Q: What does PET-MAD-S 1.6 (machine-learned potential) give for wurtzite gallium mononitride [P6_3mc] ((11-20) biaxial strain, ε = +3%)?
A: The mean κ_lat (T = 300 K) is 152.5 W/(m K), the 300 K lattice thermal conductivity (LTC) transverse to the c axis is 157.5 W/(m K), the c-axis lattice thermal conductivity at room temperature is 142.5 W/(m K) and the average lattice thermal conductivity of the isotopically pure crystal at room temperature is 199.0 W/(m K).
In experiments on GaN (P63mc), the thermal conductivity is 2 W/(cm K) (single crystal, 1e+18 carriers per cm³, in the basal plane, 298 K, n-type, laser flash) and the thermal conductivity is 2 W/(cm K) (single crystal, 1e+18 carriers per cm³, along c, 298 K, n-type, laser flash). In experiments on unstrained GaN (wurtzite, P63mc), the thermal conductivity is 2.3 W/(cm K), or 230 W/(m K).

Task: estimate the DFT (r2SCAN) result for ordered ZnS0.5Se0.5 [P3m1] (under 1 GPa).
Answer: mean κ_lat (T = 300 K) 18.05 W/(m K), 300 K lattice thermal conductivity (LTC) transverse to the c axis 18.65 W/(m K), c-axis lattice thermal conductivity at room temperature 16.85 W/(m K) and average lattice thermal conductivity of the isotopically pure crystal at room temperature 19.02 W/(m K)

Q: What does DFT (r2SCAN) give for ordered Mg0.75Zn0.25O [C2/m]?
A: The mean κ_lat (T = 300 K) is 15.62 W/(m K) and the average lattice thermal conductivity of the isotopically pure crystal at room temperature is 16.27 W/(m K).

Task: estimate the PET-MAD-S 1.6+D3(BJ) (machine-learned potential) result for GaAl2N3 [Imm2] ((001) biaxial strain, ε = +1%).
Answer: mean κ_lat (T = 300 K) 106.6 W/(m K) and average lattice thermal conductivity of the isotopically pure crystal at room temperature 112.0 W/(m K)

Task: estimate the DFT (PBEsol) result for zinc-blende gallium(III) antimonide [F-43m].
Answer: mean κ_lat (T = 300 K) 32.05 W/(m K) and average lattice thermal conductivity of the isotopically pure crystal at room temperature 32.91 W/(m K)
Measurements on it find a thermal conductivity of 0.35 W/(cm K) (zincblende, 300 K).

Q: What does PET-MAD-S 1.6 (machine-learned potential) give for BeZn2S2Te [Imm2]?
A: The mean κ_lat (T = 300 K) is 18.11 W/(m K) and the average lattice thermal conductivity of the isotopically pure crystal at room temperature is 19.21 W/(m K).

Task: estimate the PET-OMAD-S (machine-learned potential) result for MgAl2O4 spinel [Fd-3m] (-1% biaxial strain in the (110) plane).
Answer: mean κ_lat (T = 300 K) 33.04 W/(m K) and average lattice thermal conductivity of the isotopically pure crystal at room temperature 33.46 W/(m K)
In experiments on unstrained MgAl2O4 (spinel, Fd-3m), the thermal conductivity is 0.15 W/(cm K) (single crystal, 298 K).

Q: What does DFT (r2SCAN) give for Li2SrSe2 [P-3m1]?
A: The mean κ_lat (T = 300 K) is 6.986 W/(m K), the 300 K lattice thermal conductivity (LTC) transverse to the c axis is 7.248 W/(m K), the c-axis lattice thermal conductivity at room temperature is 6.463 W/(m K) and the average lattice thermal conductivity of the isotopically pure crystal at room temperature is 7.242 W/(m K).

Task: estimate the DFT (PBEsol) result for Sr2CN2F2 [P-3m1] (remark: doubtful: two programs disagree under PBEsol).
Answer: mean κ_lat (T = 300 K) 5.498 W/(m K), c-axis lattice thermal conductivity at room temperature 3.966 W/(m K) and average lattice thermal conductivity of the isotopically pure crystal at room temperature 5.507 W/(m K)

Task: estimate the PET-OMat-S (machine-learned potential) result for silicon(IV) selenide [I-42d] ((001) biaxial strain, ε = +2.4%).
Answer: mean κ_lat (T = 300 K) 6.258 W/(m K), 300 K lattice thermal conductivity (LTC) transverse to the c axis 6.380 W/(m K), c-axis lattice thermal conductivity at room temperature 6.012 W/(m K) and average lattice thermal conductivity of the isotopically pure crystal at room temperature 6.515 W/(m K)

Task: estimate the PET-OMAD-S+D3(BJ) (machine-learned potential) result for ZrO2 [P42/nmc] (+1.5% shear strain between [100] and [001]).
Answer: mean κ_lat (T = 300 K) 7.028 W/(m K), 300 K lattice thermal conductivity (LTC) transverse to the c axis 7.746 W/(m K), c-axis lattice thermal conductivity at room temperature 5.592 W/(m K) and average lattice thermal conductivity of the isotopically pure crystal at room temperature 7.065 W/(m K)
When unstrained ZrO2 (P42/nmc) is measured, the thermal conductivity is 2.3 W/(m K) (TZP ceramic). When unstrained ZrO2 (tetragonal, P42/nmc) is measured, the thermal conductivity is 2.5 W/(m K) (ceramic, 293 K, Y2O3-stabilised (Y-TZP)).

Task: estimate the rVV10 result for CdI2-type stannic selenide (remark: doubtful: two programs disagree under rVV10).
Answer: mean κ_lat (T = 300 K) 3.832 W/(m K), c-axis lattice thermal conductivity at room temperature 1.082 W/(m K) and average lattice thermal conductivity of the isotopically pure crystal at room temperature 3.881 W/(m K)
Measurements on SnSe2 (P-3m1) find a thermal conductivity of 6.9 W/(m K) (single crystal, in the basal plane, 300 K, laser flash) and a thermal conductivity of 0.9 W/(m K) (single crystal, along c, 300 K, laser flash).

Task: estimate the PET-OMAD-S (machine-learned potential) result for aluminium monoxycarbide [P-4m2] ((001) biaxial strain, ε = +2%).
Answer: mean κ_lat (T = 300 K) 55.60 W/(m K), 300 K lattice thermal conductivity (LTC) transverse to the c axis 62.35 W/(m K), c-axis lattice thermal conductivity at room temperature 42.08 W/(m K) and average lattice thermal conductivity of the isotopically pure crystal at room temperature 55.68 W/(m K)

Q: What does PET-MAD-S 1.6+D3(BJ) (machine-learned potential) give for Al3NAs2 [I-4m2]?
A: The mean κ_lat (T = 300 K) is 24.63 W/(m K), the 300 K lattice thermal conductivity (LTC) transverse to the c axis is 26.44 W/(m K) and the average lattice thermal conductivity of the isotopically pure crystal at room temperature is 24.64 W/(m K).

Q: What does PET-OMat-S+D3(BJ) (machine-learned potential) give for MgZn2Te3 [Cmc2_1]?
A: The mean κ_lat (T = 300 K) is 9.099 W/(m K) and the average lattice thermal conductivity of the isotopically pure crystal at room temperature is 9.390 W/(m K).

Task: estimate the DFT (PBEsol) result for ordered MgSe0.5S0.5 [P3m1] (superlattice with a 3 + 3 repeat).
Answer: mean κ_lat (T = 300 K) 9.624 W/(m K), 300 K lattice thermal conductivity (LTC) transverse to the c axis 12.14 W/(m K), c-axis lattice thermal conductivity at room temperature 4.589 W/(m K) and average lattice thermal conductivity of the isotopically pure crystal at room temperature 10.07 W/(m K)

Q: What does PET-OMAD-S+D3(BJ) (machine-learned potential) give for 1T-hafnium(IV) sulfide (+1.5% shear deformation between [1-100] and [11-20])?
A: The mean κ_lat (T = 300 K) is 11.93 W/(m K), the 300 K lattice thermal conductivity (LTC) transverse to the c axis is 16.05 W/(m K), the c-axis lattice thermal conductivity at room temperature is 3.694 W/(m K) and the average lattice thermal conductivity of the isotopically pure crystal at room temperature is 12.04 W/(m K).

Q: What does PET-OMat-S (machine-learned potential) give for LaYO3 [P3m1] (1 + 1 superlattice)?
A: The mean κ_lat (T = 300 K) is 3.701 W/(m K), the 300 K lattice thermal conductivity (LTC) transverse to the c axis is 3.658 W/(m K), the c-axis lattice thermal conductivity at room temperature is 3.787 W/(m K) and the average lattice thermal conductivity of the isotopically pure crystal at room temperature is 3.701 W/(m K).

Q: What does PET-MAD-S 1.6 (machine-learned potential) give for NiAs-type MgO [P63/mmc]?
A: The mean κ_lat (T = 300 K) is 34.02 W/(m K), the 300 K lattice thermal conductivity (LTC) transverse to the c axis is 29.26 W/(m K), the c-axis lattice thermal conductivity at room temperature is 43.56 W/(m K) and the average lattice thermal conductivity of the isotopically pure crystal at room temperature is 36.86 W/(m K).
As measured, MgO (Fm-3m) has a thermal conductivity of 36 W/(m K) (approximate value). As measured, MgO (cubic, Fm-3m) has a thermal conductivity of 36 W/(m K).

Q: What does DFT (r2SCAN) give for zinc aluminum telluride [Fd-3m]?
A: The mean κ_lat (T = 300 K) is 4.808 W/(m K) and the average lattice thermal conductivity of the isotopically pure crystal at room temperature is 4.883 W/(m K).

Task: estimate the PET-MAD-S 1.6+D3(BJ) (machine-learned potential) result for GaAlAs2 [Pmc21].
Answer: mean κ_lat (T = 300 K) 38.68 W/(m K) and average lattice thermal conductivity of the isotopically pure crystal at room temperature 39.34 W/(m K)
Measurements on Al0.5Ga0.5As (alloy, F-43m) find a thermal conductivity of 11 W/(m K) (alloy).

Q: What does DFT (PBEsol) give for zinc-blende beryllium selenide [F-43m]?
A: The mean κ_lat (T = 300 K) is 109.7 W/(m K) and the average lattice thermal conductivity of the isotopically pure crystal at room temperature is 264.6 W/(m K).

Task: estimate the DFT (PBEsol) result for ordered Sr0.5Ca0.5O [P4/mmm] (superlattice with a 3 + 3 repeat).
Answer: mean κ_lat (T = 300 K) 5.773 W/(m K), 300 K lattice thermal conductivity (LTC) transverse to the c axis 6.167 W/(m K), c-axis lattice thermal conductivity at room temperature 4.986 W/(m K) and average lattice thermal conductivity of the isotopically pure crystal at room temperature 5.792 W/(m K)

Q: What does DFT (r2SCAN) give for lead(II) zirconate [R-3] (remark: doubtful: two programs disagree under PBEsol)?
A: The mean κ_lat (T = 300 K) is 5.848 W/(m K), the 300 K lattice thermal conductivity (LTC) transverse to the c axis is 8.222 W/(m K) and the average lattice thermal conductivity of the isotopically pure crystal at room temperature is 5.869 W/(m K).
As measured, PbZrO3 (Pbam) has a thermal conductivity of 0.0136 W/(cm K) (ceramic, 345.2 K, 74.5% dense, measured in vacuum).